Simulation summary

When a neutral C vacancy in TiMoCN (P3) (36-atom cell, from the pure elements) is calculated with DFT (PBEsol), the defect formation energy is -0.4 eV.
We ran hybrid DFT (HSE06) on a neutral Au vacancy (site 2 of 2) in ScAuO3 (Cmmm) (30-atom cell, from the pure elements) (remark: doubtful: it includes the strain energy of another functional's geometry) and found that its defect formation energy is 3.6 eV.
We ran hybrid DFT (HSE06) on NiIrSrSb2(100) surface (P4/nmm, No. 129) (6.8 Å thick film) and found that its computed band gap is 0.0 eV.
We ran HSEsol on the neutral point defect V_{N} (site 1 of 2) in In8N3As5 (I-4m2, No. 119) (simulation box of 32 atoms) and found that its density of states within about 0.4 eV of the Fermi level is 0.145 states/eV per atom.
We ran MS0 on a (110) film of PtZnIn (about 11 Å thick) and found that its computed band gap is 0.0 eV.
When the neutral point defect V_{Mo} in Mo3S3Br (R-3, No. 148) (pure-element reservoirs, 28-atom supercell) is calculated with DFT (PBEsol), the defect formation energy is 2.5 eV.
When BiKSe2(11-20) surface (R3m, No. 160) (6.3 Å thick film) is calculated with hybrid DFT (HSE06), the ionization energy is 4.9 eV.
When the point defect As_{Se} (next to 1 Cu and 2 Ga) in Ga4InCuSe8 (P-42m, No. 111) (site fraction 1/16) is calculated with DFT (PBEsol) (remark: doubtful), the net spin moment of the cell is 0.322 μB and the largest spin moment on one atom is 0.087 μB.
When TiScGe4 (Amm2, No. 38) is calculated with MACE-MPA-0 (machine-learned potential), the volume is 17 Å³/atom.
We ran rVV10 on a 2D sheet of WSTe (Imm2, No. 44) (2 monolayers) and found that its cleavage energy is 0.5 J/m2.
When GaAl3NPAs2 (Cm, No. 8) is calculated with DFT (r2SCAN), the shear modulus (Hill average) is 58.30 GPa, the Young's modulus (Hill average) is 146.2 GPa, the energy of mixing from Ga4NPAs2 and Al4NPAs2 in the I-42m structure is -2.269 meV/atom, the Poisson's ratio (Hill average) is 0.254, the Vickers hardness (empirical estimate) is 8.803 GPa and the longitudinal speed of sound in a polycrystal is 6.749 km/s.
We ran HSEsol on C15 Co2Ti (Fd-3m, No. 227) and found that its density of states within about 0.4 eV of the Fermi level is 0.865 states/eV per atom.
We ran DFT (r2SCAN) on a neutral H interstitial in Ga2Al5P4As3 (P1) (28-atom cell, from the pure elements) and found that its defect formation energy is 2.0 eV.
We ran MS0 on the point defect B_{O} in Zr3O (R-3c, No. 167) (site fraction 1/8) (remark: doubtful: it includes the strain energy of another functional's geometry) and found that its substitution energy is 5.5 eV.
We ran DFT (r2SCAN) on W2Y5S12 (C2/m, No. 12) and found that its energy of formation is -1.8 eV/atom.
We ran SevenNet-l3i5+D3(BJ) (machine-learned potential) on Cs6AgAuO2 (P-6m2) and found that its energy of formation is -0.7 eV/atom.
When the (10-10) surface of Ca2Zn3Al (P63/mmc) (9.6 Å film) is calculated with DFT (r2SCAN), the work function is 2.8 eV.
When MoTaS2Se2 (Pmc21, No. 26) is calculated with r²SCAN+D3(BJ), the volume is 20 Å³/atom.
When cobalt phosphoselenide (P21/c, No. 14) is calculated with hybrid DFT (HSE06), the computed widest gap near the Fermi level is 0.927 eV and the computed gap between filled and empty levels is 0.927 eV.
When MnFeNiGa (F-43m) is calculated with DFT (PBEsol), the lattice constant a is 5.666 Å, the density is 8.736 g/cm³, the mean distance to the nearest neighbour is 2.453 Å and the shortest distance between two atoms is 2.453 Å. Experimentally, it has a = 5.799 Å (powder X-ray diffraction).
We ran HISS on Al7Mn8As (Cmmm, No. 65) (middle pair) and found that its density of states within about 0.4 eV of the Fermi level is 0.341 states/eV per atom, its spin polarisation near the Fermi level is -45.46 %, its net spin moment of the cell is 59.35 μB and its largest spin moment on one atom is 3.977 μB.
We ran hybrid DFT (HSE06) on the neutral point defect V_{Y} (next to 4 Sc and 8 Y) in ScY2Mg (P4mm, No. 99) (pure-element reservoirs, 32-atom supercell) (remark: doubtful: it includes the strain energy of another functional's geometry) and found that its defect formation energy is 2.3 eV.
We ran hybrid DFT (HSE06) on the neutral point defect Zr_{Ga} in GaRuZrSc (P4mm, No. 99) (pure-element reservoirs, 32-atom supercell) (remark: doubtful: it includes the strain energy of another functional's geometry) and found that its defect formation energy is 2.0 eV.
When the point defect Au_{Zn} (site 1 of 3) in Zn5CuHf6 (C2/m, No. 12) (site fraction 1/10) is calculated with DFT (r2SCAN), the density of states within about 0.4 eV of the Fermi level is 0.613 states/eV per atom.
We ran DFT (r2SCAN) on ordered Hf0.75Ti0.25As(11-20) surface (P3m1, No. 156) (5.6 Å thick film) and found that its work function is 4.2 eV.
We ran hybrid DFT (HSE06) on the point defect In_{Sn} (site 1 of 2) in Sn2ZnMgAs4 (I-4, No. 82) (site fraction 1/10) and found that its substitution energy is 0.5 eV.
We ran DFT (PBEsol) on SnZn6O8 (Fm-3m, No. 225) and found that its highest zone-centre vibration of the computed cell is 578.4 cm⁻¹, its Poisson's ratio (Hill average) is 0.327, its longitudinal speed of sound in a polycrystal is 5.917 km/s, its transverse speed of sound in a polycrystal is 2.997 km/s and its elastic Debye temperature is 454.2 K.
When Cd substituting for Al in Mn2CoAl (F-43m) (1 in 8) is calculated with BEEF-vdW (remark: doubtful: it includes the strain energy of another functional's geometry), the substitution energy is 1.8 eV.
We ran r²SCAN+SOC on a vanadium substitutional on tantalum (site 1 of 4) in WTa15 (Pm-3m, No. 221) (site fraction 1/30) and found that its substitution energy is 0.3 eV.
When HfZr3Se8 (P1) is calculated with rev-vdW-DF2, the mean electron mass is 0.87 m_e.
When Cu4Ti3Ge2 (P-62m, No. 189) is calculated with HISS, the computed band gap is 0.0 eV.
When TiSc4As5(100) surface (I4/m, No. 87) (8.4 Å thick film) is calculated with hybrid DFT (HSE06) (remark: doubtful: it includes the strain energy of another functional's geometry), the surface energy is 1.0 J/m2.